Crystal & Symmetry & System & Functional & Remark & Result & experiment \\
\hline
BPS$_{2}$O$_{2}$ & C2 & - & GGA-PBEsol & - & hole effective mass m$_{h}$* harmonically averaged over directions 0.893 mₑ; Hill-averaged shear modulus G$_{H}$ 43.01 GPa; polycrystalline Young's modulus (Hill) 100.2 GPa; highest phonon frequency at q = 0 for the cell used in the calculation 927.9 cm^-1; Poisson's ratio from the Hill-averaged bulk and shear moduli 0.164; polycrystalline longitudinal sound velocity 6.470 km s⁻¹ & - \\
TaNbO$_{5}$ & Pm & at a (001) biaxial strain of +2.4%, indices referred to the ordered structure's axes & HSE06@PBE & - & theoretical largest eigenvalue gap in the neighborhood of the Fermi level 3.362 eV; theoretical gap between the highest occupied and lowest unoccupied levels 3.362 eV & - \\
Ga$_6$InAlN$_8$ & P1, #1 & - & GGA-PBEsol & doubtful: it relaxed to a cell whose proportions differ from the given one's by over 8% & formation energy referenced to the Cm phases of InGa$_{3}$N$_{4}$ and AlGa$_{3}$N$_{4}$ 1.165 meV/atom & - \\
HfTiGe$_{2}$(010) surface & Amm2 & d$_{slab}$ = 3.8 Å & LDA & - & theoretical energy gap 0.00 eV & - \\
CaIn$_{2}$ & P6$_{3}$/mmc & - & GGA-PBEsol & - & DOS near E$_{F}$ (about ±0.4 eV) 0.187 states/eV per atom & - \\
Ba$_{2}$ZrSnO$_{6}$ & P4/mmm & - & GGA-PBE & - & a 5.939 angstrom; c-axis length 4.231 angstrom & - \\
B20 NiSi & P213 & - & optB88-vdW & - & theoretical energy gap 0.00 eV & NiSi (Pnma): band gap 0 eV (metallic, no gap) \\
LiNbS$_{3}$(11$\bar{2}$0) surface & R3c & d$_{slab}$ = 6.3 Å & HSE06@PBE & - & theoretical energy gap 2.21 eV & - \\
NaLiTaNbO6 & R3 & - & GGA-PBE & - & D$_{calc}$ 5.682 g/cc; average nearest-neighbor distance 1.983 angstrom; a 5.389 angstrom; c-axis length 13.94 angstrom; average bond length from Ta to its 6 closest atoms 2.014 angstrom; average bond length from Nb to its 6 closest atoms 2.010 angstrom & - \\
Sr$_{2}$PbO$_{4}$ & Pbam & neutral Pb-on-Sr antisite defect ($\mathrm{Pb_{Sr}}$), 28-atom supercell & GGA-PBEsol & - & theoretical largest eigenvalue gap in the neighborhood of the Fermi level 1.098 eV; theoretical gap between the highest occupied and lowest unoccupied levels 1.098 eV & undoped Sr2PbO4 (orthorhombic Pbam): band gap 1.75 eV (powder, 300 K, UV-Vis diffuse reflectance) \\
RuPtGeSi(001) surface & P2$_{1}$ & d$_{slab}$ = 9.8 Å & GGA-PBE & - & vacuum work function 4.40 eV & - \\
RuB2-type OsB$_{2}$ & - & Mo replacing Os ($\mathrm{Mo_{Os}}$), 1-in-8 replacement & PET-OMat-S (machine-learned potential) & - & substitution energy -0.70 eV & - \\
GeSi$_{4}$C(11$\bar{2}$0) surface & P3m1 & d$_{slab}$ = 7.2 Å & r²SCAN & - & DOS near E$_{F}$ (about ±0.2 eV) 0.203 states/eV per atom & - \\
GeSi$_{5}$N$_{8}$ & Pm & S replacing N ($\mathrm{S_{N}}$) (site 6 of 8), 1-in-24 replacement & PBE+D3(BJ) & doubtful: it includes the strain energy of another functional's geometry & substitution energy 4.75 eV & - \\
HfZr$_{5}$N$_{6}$ & C2/m & - & GGA-PBEsol & - & DOS near E$_{F}$ (about ±0.4 eV) 0.319 states/eV per atom & - \\
LuTlPI & - & atomically thin sheet & TPSS & doubtful & ionization energy 5.31 eV & - \\
Al6P3SbAs2 & C2 & - & PET-MAD-S 1.6 (machine-learned potential) & - & Hill-averaged shear modulus G$_{H}$ 40.80 GPa; polycrystalline Young's modulus (Hill) 102.1 GPa; highest phonon frequency at q = 0 for the cell used in the calculation 399.0 cm^-1; formation energy referenced to the P$\bar{4}$m2 phases of Al$_{2}$PSb and Al$_{2}$PAs 8.854 meV/atom & - \\
rhombohedral Al4C3 & R-3m & (11-20) surface, 8.4 Å film & PBE+D3(BJ) & - & conduction band minimum below the vacuum level 3.71 eV & - \\
TiSi & Cmmm & - & GGA-PBE & - & V/N 14.6 Å^3/atom & - \\
rhombohedral BiI$_{3}$ & R$\bar{3}$ & atomically thin sheet, 2 layers thick & PBE+D3(BJ) & - & ionization energy 6.38 eV & BiI3 (R-3): ionisation energy 6.3 eV (film, ultraviolet photoelectron spectroscopy) \\
Li$_{2}$GeO$_{3}$(100) surface & Cmc2$_{1}$ & d$_{slab}$ = 9.7 Å & GGA-PBE & - & surface formation energy 0.54 J/m2 & - \\
Pt$_{2}$Se$_{3}$Te & P3m1 & atomically thin sheet, 1 monolayer & PBE+D3(BJ) & - & cleavage energy E$_{cl}$ 0.81 J/m2 & - \\
B1 LiCl(110) surface & - & d$_{slab}$ = 5.4 Å & PBE+D3(BJ) & - & conduction band minimum below the vacuum level 1.77 eV & - \\
Ta2NbAl9 & Fmmm & - & GGA-PBE & - & DOS near E$_{F}$ (about ±0.4 eV) 0.180 states/eV per atom & - \\
Al3InN4 & P-43m & Zn substituting for In, 1 in 4 & GGA-PBE & - & a 4.534 angstrom; average of the 4 shortest interatomic distances from the doping site 2.036 angstrom; volume change per atom -1.572 % & - \\
Ga$_{4}$TeSe$_{2}$S & P3m1 & Bi replacing Te ($\mathrm{Bi_{Te}}$), 1-in-4 replacement & PBE+D3(BJ) & - & substitution energy 1.09 eV & - \\
In2GaAsP2 & Cc & - & PET-MAD-S 1.6 (machine-learned potential) & - & ΔE$_{f}$ -0.40 eV per atom & - \\
Ga$_{3}$P$_{2}$Sb(010) surface & Imm2 & d$_{slab}$ = 18.2 Å & r2SCAN+rVV10 & doubtful: it includes the strain energy of another functional's geometry & surface formation energy 1.01 J/m2 & - \\
zircon-type BNbO$_{4}$(110) surface & - & d$_{slab}$ = 6.5 Å & HSE06@PBE & - & theoretical minimum direct band gap 4.963 eV & - \\
elpasolite-type Cs$_{2}$AgInF$_{6}$(110) surface & - & d$_{slab}$ = 6.4 Å & GGA-PBEsol & - & conduction band minimum below the vacuum level 3.75 eV & - \\
Ti$_{5}$NbN$_{6}$(100) surface & C2/m & d$_{slab}$ = 13.5 Å & PET-OMAD-S (machine-learned potential) & - & surface formation energy 2.81 J/m2 & - \\
TiWS2Se2 & - & sheet & GFN1-xTB (tight binding) & - & theoretical energy gap 0.00 eV & - \\